First-principles data

Compound & Space group & System & experimental value & Functional & Remark & Result \\
\hline
strontia (SrO) & P6$_3$/mmc & starting from the P63/mmc structure & SrO (Fm-3m): electronic permittivity = 3.3 (from n squared), refractive index = 1.8695 (at 600 nm) & DFT-PBEsol & - & lowest q = 0 optical phonon frequency ν$_{opt}$ (minus sign if imaginary) 124.7 cm^-1; average ε$_∞$ 3.421; long-wavelength refractive index n$_∞$ averaged over polarisation directions 1.850; Δn (n$_e$ − n$_o$) 0.015 \\
KS & P63/mmc & - & - & DFT-r2SCAN & - & atomic volume 30.1 Å3/atom \\
Rb$_2$Zn$_2$H$_4$ClF & I4/mmm & - & - & PET-MAD-S 1.6 (machine-learned potential) & - & formation energy per atom -0.72 eV atom⁻¹ \\
S1 Se1 Te1 Zn3 & #8 & - & - & MVS & - & calculated E$_g$^dir 2.475 eV \\
CaSnS$_3$ & R-3c & - & - & DFT (LDA) & doubtful: it includes the strain energy of another functional's geometry & formation energy per atom -1.05 eV atom⁻¹ \\
BaPdZn$_2$ & R-3m & - & - & TM & doubtful: the cell isn't fully relaxed & formation energy per atom -0.33 eV atom⁻¹ \\
TaNi2Si2 & I4/mmm & - & - & SG4 & - & bulk modulus K 219 GPa \\
Ag$_2$CdZrS$_4$ & I-42m & - & - & DFT (LDA) & - & atomic volume 22.9 Å3/atom \\
CdMg$_3$S$_4$ & R-3m & - & - & DFT-r2SCAN & - & total (electronic + ionic) dielectric constant 17.5 \\
ScV$_2$Ga$_4$ & I4/mmm & - & - & SG4 & - & atomic volume 15.1 Å3/atom \\
Sc$_2$InYN$_4$ & P4mm & - & - & WC & - & conduction-band effective mass 0.24 m0 \\
Ba$_2$AuAs & R3m & - & - & DFT-r2SCAN & - & a-axis length 4.711 Å; cell parameter along the c axis 23.83 Å; ρ 5.943 g/cm^3; mean nearest-neighbour (NN) spacing 3.299 Å \\
TaPd2 & Immm & -2.25% uniaxial strain along [001] & - & DFT-PBEsol & - & density of states N(E) averaged over approximately E$_F$ ± 0.2 eV 0.588 states/eV per atom; average Fermi velocity 5.361 10⁵ m/s; E$_{strain}$ 6.847 meV/atom; σ$_{uniaxial}$ (tensile > 0) -6.628 GPa \\
fluorite-type barium bromide & - & - & - & revPBE0 & - & lowest q = 0 optical phonon frequency ν$_{opt}$ (minus sign if imaginary) 82.05 cm^-1 \\
Mo2 Si8 Ti1 W1 & #123 & - & - & PET-OMat-S (machine-learned potential) & - & bulk modulus K 184 GPa \\
CdMg$_4$S$_2$Se$_3$ & R3m & - & - & r2SCAN+D3(BJ)-ATM & - & direction-averaged hole mass m$_h$ (harmonic mean) 0.647 m0 \\
zinc indate (ZnIn$_2$O$_4$) & Imma & - & - & DFT (LDA) & doubtful: it includes the strain energy of another functional's geometry & formation energy per atom -1.81 eV atom⁻¹ \\
In$_2$AlGaN$_3$As & Cm & - & - & PET-OMat-S (machine-learned potential) & - & highest zone-center phonon frequency of the computed cell 590.0 cm^-1 \\
HfRuCoZn & F-43m & keeping the HfRuCoAl lattice & - & OFR2 & - & calculated band-gap energy 0.00 eV \\
Na2SnTeO6 & R3 & -1% uniaxial strain along [0001] & unstrained Na2SnTeO6 (P21/c): volume = 11.35 Å³/atom (diffraction) & MACE-MPA-0 (machine-learned potential) & - & atomic volume 13.5 Å3/atom \\
AlGa3N4 & Pm-3m & - & - & DFT-r2SCAN & - & highest zone-center phonon frequency of the computed cell 636.6 cm^-1; AlN–GaN mixing energy (Fm-3m endmembers as reference) 29.47 meV/atom \\
W2Mo & P4/mmm & - & - & optB88-vdW & - & atomic volume 15.9 Å3/atom \\
Ga$_3$AlPSb$_3$ & Cm & - & - & DFT-r2SCAN & - & lowest q = 0 optical phonon frequency ν$_{opt}$ (minus sign if imaginary) 51.84 cm^-1 \\
RbKMg$_2$As$_2$ & P4mm & - & - & HLE17 & - & conduction-band effective mass 0.20 m0 \\
LiO & C2/m & - & LiO (P63/mmc): optical gap = 3.0 eV (powder, 295 K, UV/Vis diffuse reflectance) & DFT (LDA) & - & calculated band-gap energy 2.56 eV \\
CsK$_4$CuO$_2$Se & P4/mmm & uniaxial strain ∥ [001]: +1.5% & - & mBEEF & - & atomic volume 30.3 Å3/atom \\
ScInN$_2$ & Pmmn & - & - & DFT-PBEsol & - & lowest q = 0 optical phonon frequency ν$_{opt}$ (minus sign if imaginary) 113.5 cm^-1; average ε$_∞$ 9.210; long-wavelength refractive index n$_∞$ averaged over polarisation directions 3.035 \\
VCo$_3$Al$_2$ & P4/mmm & uniaxial strain ∥ [001]: -2.4% & - & DFT (LDA) & - & net magnetization 0.21 μB per atom \\
CdNiC2O6 & R-3 & +2% biaxial strain in the (0001) plane, other dimensions held & - & DFT-HSE06 & without LO-TO splitting & highest phonon wavenumber at q = 0 (without LO–TO splitting) 1434 cm^-1 \\
BaWSe$_4$ & I4$_1$/amd & ε$_{biax}$ = +2% in the (001) plane & - & DFT-r2SCAN & - & a-axis length 10.53 Å; cell parameter along the c axis 8.176 Å; ρ 4.670 g/cm^3; mean nearest-neighbour (NN) spacing 2.482 Å; shortest Ba–X distance (X in the first shell) 3.312 Å; longest Ba bond length in the first coordination shell 3.457 Å \\
ZrPd$_2$P$_2$ & P-3m1 & - & - & HISS & - & density of states N(E) averaged over approximately E$_F$ ± 0.2 eV 0.528 states/eV per atom \\
In$_3$Ga$_2$B$_2$As$_7$ & R3m & - & - & PET-OMAD-S (machine-learned potential) & - & elastic constant C$_{44}$ 29.19 GPa; polycrystalline Poisson's ratio ν (Hill average) 0.297; Vickers hardness (empirical model) 4.710 GPa; longitudinal acoustic velocity (polycrystalline average) 4.441 km/s; polycrystalline transverse sound velocity 2.386 km/s; Debye temperature from elastic constants 281.8 K \\